First-principles data

formula; space group; system; method; computed E_gap [eV]; measured
ditantalum silicide; I4/mcm, #140; uniaxially strained by +1.2% along [100]; HSE06; 0.00; unstrained Ta2Si (I4/mcm): band gap = 0 eV (metallic, no gap)
NbCuZn; Cmcm, #63; fixed NbIrZn cell; r²SCAN; 0.00; -
ScAl2N3; I-4m2; at 5 GPa; DD-r²SCANH; 4.15; -
ordered Si₀.₁₂₅Ge₀.₈₇₅; I-42m, #121; -; r²SCAN+rVV10+SOC; 0.43; -
MgHfF₆; C2/m, #12; fixed MgTiF₆ cell; HSE06; 10.04; -
ordered LiInS₁.₅Se₀.₅; C2, #5; -; PBEsol; 1.96; -
PbGe₂Si₅; Cm, #8; -; HSE06; 0.48; -
Cs₂NaIrCl₆; Fm-3m, #225; +1.6% [110] uniaxial strain, lateral dimensions fixed; r²SCANh; 2.81; -
ordered Cd₀.₂₅Zn₀.₇₅O; P-43m, #215; -; HLE17; 1.79; Cd0.25Zn0.75O (alloy, P63mc): band gap = 2.46 eV (film, near-band-edge luminescence)
BaAl₂B₂O₇; R32, #155; -; DD-PBE0; 5.96; optical gap = 6.19 eV
Al2BP2As; P3m1; -; HSEsol; 1.65; -
YBiCu₂O₄; P-3m1, #164; SL with (m, n) = (1, 1); r²SCAN; 1.24; -